Calculated properties

Calculations on Cr2 O12 Ru1 Sr6 (C2/m, #12) with r²SCAN yield a Cr magnetic moment of 1.86 μ_B and a Ru magnetic moment of -1.35 μ_B.
Calculations on Ag1 Co2 Mg2 Zn5 (P4/mbm, #127) with r²SCAN yield a Mg magnetic moment of 0.00 μ_B.
With r²SCAN+rVV10, we obtain for Ba2 Ir1 Ru1 Si2 (P4̄m2, #115) a Ba magnetic moment of 0.07 μ_B.
With r²SCAN+U+rVV10, we obtain for Br6 Li2 W1 (R3̄, #148) a W magnetic moment of 1.42 μ_B.
In the lab, Cu5 Eu1 (P6/mmm) shows an ordered moment of 7 μB (single crystal, for Eu, 2 K, saturation magnetisation). Calculations on Cu5 Eu1 (P6/mmm, #191) with r²SCAN yield a Eu magnetic moment of 6.73 μ_B.
With r²SCAN+rVV10, we obtain for Cu2 Nb1 Se4 (P4̄2m, #111) a Cu magnetic moment of 0.10 μ_B and a Se magnetic moment of 0.07 μ_B.
With r²SCAN+rVV10, we obtain for Br8 Hg2 K1 Np1 (P1̄, #2) a Np magnetic moment of 3.75 μ_B.
With r²SCAN+U+rVV10, we obtain for Cl1 Cr1 I2 (C2/m, #12) a Cr magnetic moment of 2.92 μ_B and an I magnetic moment of -0.10 μ_B.